Computed values

HfPbK2Te4 in P2/m, No. 10
functional: HSE06 hybrid DFT
remark: without LO-TO splitting
highest optical phonon frequency at Γ: 144 cm⁻¹

BTeF in R3m
functional: DFT-LDA
remark: without LO-TO splitting
highest optical phonon frequency at Γ: 1179 cm⁻¹

berndtite (tin(IV) sulfide) in P-3m1, ε_[11-20] = +2.4%, uniaxial
functional: r2SCAN+D3(BJ)
remark: without LO-TO splitting
highest optical phonon frequency at Γ: 339 cm⁻¹
lab value: unstrained SnS2 (P-3m1): highest zone-centre phonon = 339 cm⁻¹ (single crystal, room-temperature far-infrared reflectivity)

B$_{2}$Al$_{3}$N$_{3}$P$_{2}$ in R3m
functional: DFT (PBEsol)
remark: without LO-TO splitting
highest optical phonon frequency at Γ: 917 cm⁻¹

intermetallic Ta$_{5}$Rh in Cmmm
functional: DFT (PBEsol)
remark: without LO-TO splitting
highest optical phonon frequency at Γ: 193 cm⁻¹

Mg2ZnO3 in P-3m1
functional: DFT (PBEsol)
remark: without LO-TO splitting
highest optical phonon frequency at Γ: 615 cm⁻¹

zinc silicon diarsenide (ZnSiAs$_{2}$) in R3m, +2% biaxial (11-20) strain at constant perpendicular cell length
functional: r2SCAN meta-GGA
remark: without LO-TO splitting
highest optical phonon frequency at Γ: 423 cm⁻¹

intermetallic Ti$_{8}$Mo$_{2}$NiPt in I4/mmm
functional: EAM (force field)
remark: without LO-TO splitting
highest optical phonon frequency at Γ: 291 cm⁻¹

barium rhenium hydride (Ba$_{2}$ReH$_{7}$) in Cm, +0.8% (001) biaxial strain
functional: DFT (PBEsol)
remark: without LO-TO splitting
highest optical phonon frequency at Γ: 1992 cm⁻¹

Sn$_{3}$Ge$_{3}$Pb$_{2}$ in R3m
functional: PET-OMAD-S (machine-learned potential)
remark: without LO-TO splitting
highest optical phonon frequency at Γ: 230 cm⁻¹

YCuBC in P4/nmm
functional: DFT (PBEsol)
remark: without LO-TO splitting
highest optical phonon frequency at Γ: 1224 cm⁻¹

AlB$_{3}$N$_{3}$Sb in R3m, fixed AlB$_{3}$N$_{3}$As cell
functional: r2SCAN meta-GGA
remark: without LO-TO splitting
highest optical phonon frequency at Γ: 1284 cm⁻¹

intermetallic Co$_{5}$Pd in P-3m1
functional: CHGNet 0.3.0 (machine-learned potential)
remark: without LO-TO splitting
highest optical phonon frequency at Γ: 237 cm⁻¹

Cu3AsTe4 in P-43m, at 0.5 GPa
functional: SevenNet-0 (machine-learned potential)
remark: without LO-TO splitting
highest optical phonon frequency at Γ: 174 cm⁻¹

Li$_{2}$ScTlS$_{2}$Se$_{2}$ in P1, ε_[010] = -1.5%, uniaxial
functional: r2SCAN meta-GGA
remark: without LO-TO splitting
highest optical phonon frequency at Γ: 358 cm⁻¹

intermetallic Hf$_{3}$TiIn in Imm2, ε_[100] = +1%, uniaxial
functional: r2SCAN meta-GGA
remark: without LO-TO splitting
highest optical phonon frequency at Γ: 220 cm⁻¹

Al3PBi2 in P3m1
functional: DFT (PBEsol)
remark: without LO-TO splitting
highest optical phonon frequency at Γ: 409 cm⁻¹

cesium rubidium indium oxide (CsRbIn$_{2}$O$_{2}$) in Cm
functional: HSE06 hybrid DFT
remark: without LO-TO splitting
highest optical phonon frequency at Γ: 400 cm⁻¹

magnesium cadmium oxide (MgCd$_{2}$O$_{3}$) in P3m1
functional: DFT (PBEsol)
remark: without LO-TO splitting
highest optical phonon frequency at Γ: 572 cm⁻¹

LiYPtSn in F-43m
functional: PET-OMAD-S (machine-learned potential)
remark: without LO-TO splitting
highest optical phonon frequency at Γ: 324 cm⁻¹

intermetallic CoPt$_{3}$Al$_{4}$ in R3, P = 1.5 GPa
functional: DFT (PBEsol)
remark: without LO-TO splitting
highest optical phonon frequency at Γ: 378 cm⁻¹

Al$_{3}$GaSb$_{2}$Bi$_{2}$ in Fmm2, ε_[010] = -3%, uniaxial
functional: CAM-B3LYP+SOC
remark: without LO-TO splitting
highest optical phonon frequency at Γ: 339 cm⁻¹

cubic BZO in Pm-3m, under +1.5% shear between [110] and [001]
functional: SG4
remark: without LO-TO splitting
highest optical phonon frequency at Γ: 509 cm⁻¹
lab value: unstrained BaZrO3 (cubic perovskite, Pm-3m): highest zone-centre phonon = 516 cm⁻¹ (single crystal, infrared reflectivity with Kramers-Kronig analysis)

zinc(II) oxide (ZnO), ε_[11-20] = +1%, uniaxial
functional: r2SCAN meta-GGA
remark: without LO-TO splitting
highest optical phonon frequency at Γ: 541 cm⁻¹
lab value: unstrained ZnO (P63mc): highest zone-centre phonon = 551.7 cm⁻¹ (single crystal, 10 K, inelastic neutron scattering)